Simulation summary

1. Cl5GaNa4 (C2/m): DFT-LDA calculated Eg^dir 3.814 eV
2. C8H4N2S2 (P21/c): DFT-LDA calculated Eg^dir 2.831 eV
3. Be2HgTe3 (Imm2): MN15 calculated Eg^dir 3.451 eV
4. GeMg2O4 (C2/m), in the Mg2SnO4 lattice: DFT-LDA (remark: doubtful: a control may not isolate what it is meant to, or may not be quite as described) calculated Eg^dir 2.883 eV [observed: GeMg2O4 (spinel, Fd-3m): optical gap 5.1 eV (film, spectroscopic ellipsometry)]
5. C6H12N2PdS4 (P-1), at 4.5 GPa: EV93 calculated Eg^dir 2.421 eV
6. Ga2Mg2O5 (P63/mmc), in the Mg2In2O5 lattice: HSE06 hybrid DFT calculated Eg^dir 2.893 eV, harmonic mean of the directional hole effective masses 2.873 mₑ, median of the optical transition energies 8.935 eV
7. ZrTiO4 (I-4m2): r2SCAN meta-GGA calculated Eg^dir 2.945 eV [observed: ZrTiO4 (alloy, Pbcn): band gap 3.65 eV (diffuse reflectance at room temperature)]
8. delafossite AgInO2 (R-3m), -3% equibiaxial strain in (11-20), other strain components zero: r2SCAN meta-GGA calculated Eg^dir 1.802 eV [observed: unstrained AgInO2 (3-layer polytype, R-3m): smallest direct gap 3.0 eV (powder, diffuse reflectance)]
9. S2SeTeW2 (P3m1), -1% (0001) biaxial strain: GLLB-SC calculated Eg^dir 1.742 eV
10. Al2BaO6Zr (R32): PBE0@PBE calculated Eg^dir 5.697 eV
11. O3Se (P-421c), at 4 GPa: GW (G0W0@r2SCAN) calculated Eg^dir 5.178 eV
12. CN2O2Y2 (P63/mmc): HSE06 hybrid DFT calculated Eg^dir 5.222 eV